Calculated properties

- TaGeSi (F222): r²SCAN density of states within about 0.2 eV of the Fermi level 0.252 states/eV per atom, Drude plasma energy (mean over directions) 3.776 eV, resistivity times mean free path, ρλ (mean over directions) 21.58 10⁻¹⁶ Ω m²
- rock-salt InN (Fm-3m), +1% uniaxial strain along [111]: r²SCAN volume 12.7 Å³/atom; vs experimental value: unstrained InN (P63mc): volume = 15.39 Å³/atom (diffraction)
- CuCNTe (R3m): r²SCAN (remark: without LO-TO splitting) highest zone-center phonon frequency 2209 cm-1
- Sr2TeI2 (P-3m1), (0001) in-plane biaxial strain of +2%, no out-of-plane cell relaxation: r²SCAN+D3(BJ) lowest optical phonon at the zone centre (negative if imaginary) 43.00 cm⁻¹